Calculated properties

| crystal | space group | case | theory | remark | result | experimental value |
|---|---|---|---|---|---|---|
| monoclinic WSeO$_{6}$ | No. 4 | - | DFT (PBEsol) | doubtful | harmonic mean of the directional hole effective masses 1.976 m0 | - |
| monoclinic Cu$_{3}$AgNi$_{2}$ | No. 6 | - | LAK | - | DOS near E$_{F}$ (about ±0.2 eV) 0.583 states/eV per atom | - |
| orthorhombic Pd$_{2}$CoAs | No. 62 | - | DFT (PBE) | - | cell volume per atom 14.6 Å^3/atom | - |
| HfWN2 | P-6m2 | - | DFT (PBEsol) | - | mass per unit volume 15.25 g/cm^3; mean NN distance 2.173 Å; a-axis length 2.941 Å; c 5.676 Å; average W-site bond length (6 nearest neighbors) 2.132 Å | - |
| orthorhombic dimolybdenum carbide | - | -1.5% strain applied along the [100] axis | DFT (PBE) | - | cell volume per atom 12.4 Å^3/atom | - |
| tetragonal SnK$_{2}$I$_{6}$ | No. 128 | - | HSE06@PBE | - | calculated bandgap energy 1.30 eV | - |
| Ta2O5 | Cmmm | - | HSE06@PBE | - | calculated bandgap energy 3.97 eV | Ta2O5 (phase not stated): band gap 4.0 eV (n-type) |
| Bi$_{2}$PbSe$_{4}$ | - | 2D slab, uniaxial strain of +2% in the sheet plane, transverse to the shortest primitive vector | HSE06@PBE | - | E$_{vac}$ − E$_{VBM}$ 6.28 eV | - |
| trigonal ordered Mg$_{0.5}$Zn$_{0.5}$Te | No. 156 | under biaxial strain of +4.5% in the (11$\bar{2}$0) plane, other dimensions fixed | DFT (PBEsol) | - | calculated bandgap energy 0.89 eV | - |
| trigonal Hg$_{2}$Cd$_{4}$STe$_{5}$ | No. 156 | - | Stillinger-Weber (force field) | without LO-TO splitting | maximum zone-center phonon frequency (no LO-TO splitting) 308 1/cm | - |
| tetragonal ordered Sc$_{0.75}$Ga$_{0.25}$N | No. 123 | fixed Sc$_{3}$InN$_{4}$ cell | DFT (PBEsol) | - | calculated bandgap energy 0.25 eV | - |
| tetragonal Pb$_{3}$CdSeTe$_{3}$ | No. 123 | - | DFT-LDA | doubtful | DOS near E$_{F}$ (about ±0.2 eV) 0.096 states/eV per atom | - |
| rhombohedral NbBiLi$_{2}$O$_{6}$ | No. 146 | +0.5% strain applied along the [0001] axis | DFT (PBEsol) | - | cell volume per atom 11.0 Å^3/atom | - |
| monoclinic NbLaBa$_{2}$S$_{6}$ | No. 12 | (001) biaxial strain, ε = +0.8% | HSE06@PBE | - | calculated E$_{g}$^dir 1.853 eV | - |
| rhombohedral BAlNP | No. 160 | (0001) biaxial strain, ε = -1% | DFT (PBEsol) | - | lowest zone-centre optic mode frequency (negative when imaginary) 194.0 1/cm; mean high-frequency relative permittivity 7.318 | - |
| Hf2GeSiO8 | C2 | - | DFT (PBE) | doubtful | harmonic mean of the directional hole effective masses 2.448 m0 | - |
| tetragonal ordered W$_{0.5}$Mo$_{0.5}$O$_{3}$ | No. 129 | (001) biaxial strain, ε = +1.5% | DFT (PBEsol) | - | cell volume per atom 14.2 Å^3/atom | - |
| InS | - | sheet | PET-OMat-S (machine-learned potential) | - | formation enthalpy -0.54 eV/atom | - |
| wurtzite indium phosphide | No. 186 | uniaxial [0001] strain of +2%, laterally clamped | HSE06@PBE | - | calculated E$_{g}$^dir 1.095 eV | InP (P63mc): band gap 1.42 eV (nanostructure, 300 K, photoluminescence) |
| Mg8S3Se5 | R3m | - | r2SCAN meta-GGA | - | calculated bandgap energy 3.35 eV | - |
| InAl4Sb5 | R3m | - | DFT (PBE) | - | calculated E$_{g}$^dir 0.639 eV | - |
| tetragonal Tl$_{2}$Cs$_{2}$BrCl$_{5}$ | No. 107 | -2.4% strain applied along the [100] axis | DFT (PBEsol) | - | calculated E$_{g}$^dir 1.290 eV | - |
| tetragonal Cd$_{2}$Pb$_{2}$Se$_{2}$TeS | No. 123 | - | DFT (PBEsol) | - | formation enthalpy -0.38 eV/atom | - |
| rhombohedral Al$_{2}$Sc$_{2}$Y$_{3}$N$_{7}$ | No. 160 | (0001) biaxial strain, ε = -0.5% | DFT (PBE) | - | lattice strain perpendicular to the (0001) planes 0.215 % | - |